First-principles data

With HSE12s, we obtain for In6N2P2SbAs in P1 a V/N of 23.2 Å3/atom. Calculations on Cd2HfZn3 in P4/mmm with PET-OMAD-S (machine-learned potential) yield a formation energy per atom of -0.04 eV per atom. With r2SCAN+rVV10, we obtain for β-NiMn (+4.5% uniaxial strain along [111]) a N(E) within ~0.2 eV of EF of 0.523 states/eV per atom, a Fermi-surface average of vF of 4.287 10⁵ m/s, a spin polarization around the Fermi energy of -38.99 %, a largest local spin magnetic moment μ_spin of 3.884 Bohr magnetons, an energy difference ΔE with respect to the unstrained lattice of 21.23 meV per atom and a stress along the uniaxial loading direction (positive for tension) of 11.54 GPa. Calculations on Ga3AlN4 in Amm2 (+1.5% uniaxial strain along [001]) with DD-PBE0 yield a computed bandgap energy of 3.57 eV. In experiments on Ga3AlN4 (alloy, P63mc), the band gap is 3.95 eV (film, 106 nm, 300 K, spectroscopic ellipsometry).